At the SevenNet-l3i5 (machine-learned potential) level, Cs2RbF3 (I4/mmm) shows a C44 of 9.56 GPa.

According to GFN1-xTB (tight binding), ordered MoS0.5Se1.5 (P-6m2, hexagonal) ((0001) biaxial strain, ε = -0.5%) (remark: doubtful: it relaxed to a cell whose proportions differ from the given one's by over 8%) has a computed lowest direct band-gap energy E_dir of 0.450 eV.

According to SevenNet-0 (machine-learned potential), AuZnP3 (C2/m) (-1.5% uniaxial strain along [100]) has an energy difference ΔE with respect to the unstrained lattice of 0.896 meV per atom and an applied uniaxial stress (σ > 0 for tension) of -0.987 GPa.

At the DFT (PBEsol) level, SnReSe4 (P2/m) (at 1 GPa) shows a near-Fermi-level density of states (DOS, window half-width ≈ 0.2 eV) of 0.635 states/eV per atom and a highest spin magnetic moment among all atomic sites of 0.000 μB.

At the r2SCAN meta-GGA level, ordered Sn0.75Si0.25O2 (Pmmm, orthorhombic) (remark: doubtful: it includes the strain energy of another functional's geometry) shows an E_f of -1.96 eV/atom.

According to DFT (PBEsol), Pb5C4Ge (R3m, rhombohedral) has an E_f of 1.30 eV/atom.

According to GFN1-xTB (tight binding), Si5GeN8 (Cc) (-2.4% uniaxial strain along [100], other dimensions held) has an electron effective mass of 1.03 m₀.

At the DFT-LDA level, Pb2SbVO6 (Amm2) (+2.25% biaxial strain in the (100) plane) shows a computed bandgap of 1.43 eV.

According to MACE-MPA-0 (machine-learned potential), HfNbN2 (P-6m2, hexagonal) has a volume of 13.0 Å³/atom.

At the r2SCAN meta-GGA level, Cd2SiGeAs4 (I-4, tetragonal) shows a length of lattice vector a of 5.953 Å, a lattice constant c of 11.13 Å, a density of 5.266 g/cc and a ⟨dNN⟩ of 2.447 Å.

According to DFT (PBE), TaGe2Sb (R3m, rhombohedral) ((0001) biaxial strain, ε = +1%) has a volume of 21.8 Å³/atom.

According to DFT (PBE), monoclinic trinickel tetraselenide has a length of lattice vector a of 11.98 Å, a unit-cell parameter b of 3.678 Å, a lattice constant c of 6.210 Å, a density of 6.923 g/cc, a ⟨dNN⟩ of 2.429 Å and a lattice parameter β (conventional cell) of 120.4 deg. In the lab, it shows a = 12.15 Å (powder, diffraction, on the paper's own axes) and a density of 6.88 g/cm³ (wilkmanite).

According to GFN1-xTB (tight binding), bronze-phase titanium dioxide ((001) biaxial strain, ε = -3%) has an energy difference ΔE with respect to the unstrained lattice of 19.28 meV per atom and an average in-plane normal stress (+ tensile, − compressive) of -10.21 GPa.

According to MACE-MPA-0 (machine-learned potential), Cd4SeTe3 (P-4m2) has a C44 of 17.70 GPa, a VRH Poisson's ratio of 0.343, a polycrystalline longitudinal sound velocity of 3.056 km s⁻¹, a S-wave velocity of the polycrystalline material of 1.493 km s⁻¹ and a θD from elastic constants of 152.5 K.

At the MACE-MPA-0 (machine-learned potential) level, HfZrGe2O8 (Pmm2, orthorhombic) (remark: doubtful: it includes the strain energy of another functional's geometry) shows an E_f of -2.48 eV/atom.

According to PBE+D3(BJ), Al4TeSeS2 (P3m1, trigonal) (uniaxially strained by +1.5% along [1-100]) has a length of lattice vector a of 3.763 Å, a lattice constant c of 16.09 Å, a density of 3.216 g/cc, a ⟨dNN⟩ of 2.442 Å, a minimum first-shell coordination distance d_min of S of 2.367 Å and a maximum first-shell S–neighbour separation r_max of 2.382 Å.